First-principles data

The (110) surface of Sc2RuIn (Fm-3m) was studied in r2SCAN, where its workfunction equals 3.91 eV.
Within r2SCAN, the (100) surface of Zr₄AsTe₅ (C2/m) is found to have a workfunction of 4.62 eV.
Within r2SCAN, the (211) surface of body-centered cubic niobium is found to have a workfunction of 3.81 eV. As measured, it has a work function of 4.45 eV ((211) face).
The (001) surface of Pd₃Al₂ (I4/mmm) was studied in r2SCAN, where its workfunction equals 4.84 eV.
Within r2SCAN, the (100) surface of Ta₂NiAs (P2₁/m) (no spin) is found to have a workfunction of 4.37 eV.
Within r2SCAN, the (101) surface of β1-NiZn (no spin) is found to have a workfunction of 4.85 eV.
Within r2SCAN, the (110) surface of La₄Cu (I4/m) is found to have a workfunction of 2.92 eV.
The (111) surface of Ti₂NbSn (Fm-3m) was studied in PBEsol, where its workfunction equals 4.17 eV.
Within r2SCAN, the (103) surface of LaIr₂Al₂ (P4/nmm) is found to have a workfunction of 3.92 eV.
The (001) surface of La₃Rh₄P₄ (Immm) was studied in r2SCAN, where its workfunction equals 2.13 eV.
Within r2SCAN, the (105) surface of YHf₂N₂ (Immm) is found to have a workfunction of 2.91 eV.
Within r2SCAN, the (11-22) surface of SrAgGe (P-6m2) is found to have a workfunction of 2.79 eV.